First-principles data

We ran PET-OMat-S (machine-learned potential) on Y6Zn3AlGa2 [Immm, #71] (+1.2% uniaxial strain along [001]) and found that its strain energy per atom is 0.967 meV/atom and its stress along the uniaxial loading direction (positive for tension) is 1.108 GPa.
When B2 NiMn [Pm-3m] (+4.5% uniaxial strain along [111]) is calculated with r2SCAN+rVV10, the volume per atom is 13 A^3/atom. In the lab, unstrained NiMn (Pm-3m) shows a volume of 13.23 Å³/atom (diffraction).
When KGaPH [P3m1, #156] is calculated with r2SCAN+D4, the ΔEf is -0.5 eV atom⁻¹.
We ran LAK on HfZrGe2As2 [P4mm, #99] and found that its ΔEf is -0.6 eV atom⁻¹.
When TaRhPtCu [F-43m, #216] is calculated with HISS, the volume per atom is 14 A^3/atom.
When CuZnGaSe3 [Cm, #8] is calculated with DFT-r2SCAN, the lowest q = 0 optical phonon frequency ν_opt (minus sign if imaginary) is 59.62 cm^-1, the direction-averaged lattice contribution to the thermal conductivity at 300 K is 8.180 W/m-K and the direction-averaged lattice contribution to the thermal conductivity at 300 K with every element isotopically pure is 8.291 W/m-K.
We ran PBE0 on MgTa2O6 [Imm2] and found that its calculated E_gap is 5.3 eV. Experiment gives MgTa2O6 (P42/mnm) an optical gap of 4.28 eV (at an unstated temperature, from the absorption edge in transmission, on a single crystal).
We ran SOGGA on LiAuSi2 [P-6m2, #187] and found that its ΔEf is 0.6 eV atom⁻¹.